At the DFT-HSE06 level, CuAlSiSe4 (I-4) shows a frequency of the lowest Γ-point optical mode (negative values denote imaginary frequencies) of 73.75 cm-1.

At the HSE12+SOC level, CuGeAsTe (R3m) shows a V/N of 25 Å³ per atom.

At the DFT-r2SCAN level, Ir4Tl4AlB (C2/m) shows a V/N of 18 Å³ per atom.

According to DFT (LDA), MgCd2ZnO4 (Amm2) has a V/N of 13 Å³ per atom.

According to DFT-PBEsol, Cu2CdSnTe4 (I-42m) (+0.75% uniaxial strain along [100]) (remark: without LO-TO splitting) has an ω_max(Γ) of 184 cm-1. Experimentally, unstrained Cu2CdSnTe4 (I-42m) has a highest zone-centre phonon of 196 cm⁻¹ (powder, Raman).

According to DFT-HSE06, chalcopyrite AgGaTe2 (+3% biaxial strain in the (110) plane) (remark: without LO-TO splitting) has an ω_max(Γ) of 196 cm-1.

According to DFT (LDA), CaPdZnGe (R3m) has a V/N of 19 Å³ per atom.

According to PBEsol0+SOC, PbSn2ZnSeS3 (Cm) has a ΔE_mix vs. Cm PbSn2ZnS4 and Cm PbSn2ZnSe4 of 0.236 meV atom⁻¹.

According to rSCAN, YScIn2N4 (I4/mmm) (at 16 GPa) has a calculated E_gap of 1.0 eV.

According to DFT-HSE06, TiIr2Ga (I4/mmm) has a V/N of 14 Å³ per atom.

According to DFT-r2SCAN, LiScSSe (Cc) has a V/N of 25 Å³ per atom.

At the rigid-ion Morse (force field) level, rutile SnO2 (P42/mnm) (+1.6% uniaxial strain along [110], other dimensions held) shows a frequency of the lowest Γ-point optical mode (negative values denote imaginary frequencies) of 169.4 cm-1.

At the vdW-DF-cx level, Mg2La2Cu2Si3Ge (C2) (on the lattice of Mg2La2Ag2Si3Ge) shows an electronic density of states near the Fermi level (within about 0.2 eV) of 0.470 states/eV per atom.

According to DFT-r2SCAN, As2O3 (P-421c) has a V/N of 17 Å³ per atom. In experiments on As2O3 (P21/c), the volume is 15.30 Å³/atom (diffraction).

At the r²SCAN+rVV10+SOC level, Sn3TeSe5 (R3) (+1.5% biaxial strain in the (0001) plane, other dimensions held) shows a calculated E_gap of 0.5 eV.

According to DFT-PBEsol, RbAg2Cl3 (Immm) has an E_form of -1.0 eV per atom.